First-principles data

r²SCAN+D3(BJ) predicts that Hg3Bi2S2Cl8 (C2/m) has an average volume per atom of 26.6 A^3/atom. Experimentally, it has a volume of 26.40 Å³/atom (293 K, diffraction).
optB88-vdW gives CdI2-type IrTe2 (+3% isotropic strain within the (0001) plane) a density of electronic states g(E) within roughly 0.2 eV on either side of the Fermi level of 0.729 states/eV per atom, an average v_F of 4.436 10⁵ m/s, an elastic strain energy of 20.75 meV atom⁻¹ and an average in-plane normal stress (+ tensile, − compressive) of 3.999 GPa.
DFT-PBEsol gives ordered In0.5Ga0.5Sb (P1) (Cm-ordered, unlike-pair fraction 58%) a length of lattice vector a of 4.456 Å, a b-axis length of 7.724 Å, a lattice parameter c of 7.768 Å, a crystal density of 5.636 g/cm^3 and an average nearest-neighbour interatomic distance of 2.693 Å.
DFT-PBE gives TaNbSe8 (P422) (-2.25% biaxial strain in the (001) plane, other dimensions held) a density of electronic states g(E) within roughly 0.2 eV on either side of the Fermi level of 0.260 states/eV per atom, an elastic strain energy of 11.75 meV atom⁻¹ and an average in-plane normal stress (+ tensile, − compressive) of -3.444 GPa.
DFT-PBE predicts that MgSiP2 (R-3m) has a density of electronic states g(E) within roughly 0.2 eV on either side of the Fermi level of 0.380 states/eV per atom and an average v_F of 5.748 10⁵ m/s.
SCAN gives NbWSe4 (Cm) (remark: doubtful: it includes the strain energy of another functional's geometry) an E_f of -0.69 eV/atom.
r²SCAN+D3(BJ) predicts that ordered InTe0.125S0.125Se0.75 (Cm) (biaxially strained by +1.6% in the (100) plane, cell otherwise fixed) has a conduction-band effective mass of 0.11 m₀.
DFT-r2SCAN gives GeCo (Pm-3m) (magnetic moments reversed on every other (111) plane) (remark: doubtful) a density of electronic states g(E) within roughly 0.4 eV on either side of the Fermi level of 1.019 states/eV per atom.
DFT-PBEsol gives ordered Ga0.5In0.25Al0.25P (P3m1) an average volume per atom of 21.5 A^3/atom.
DFT-PBE gives Ba2LaTi3O8 (P4/mmm) an average volume per atom of 13.6 A^3/atom.
DFT (LDA) predicts that rock-salt PbSe (Fm-3m) (initial space group R3m) has an E_f of -0.59 eV/atom. As measured, PbSe (Fm-3m) has a formation enthalpy of -99.2 kJ/mol (give or take 0.031, by oxide-melt solution calorimetry).
r²SCAN+rVV10 predicts that ordered In0.4Ga0.6P (R3m) has a calculated smallest valence-to-conduction band gap at the same k-point of 1.178 eV. As measured, In0.4Ga0.6P (alloy, F-43m) has a band gap of 1.85 eV (approximate, 30-35 nm film made by In ion implantation into GaP(111) and annealing).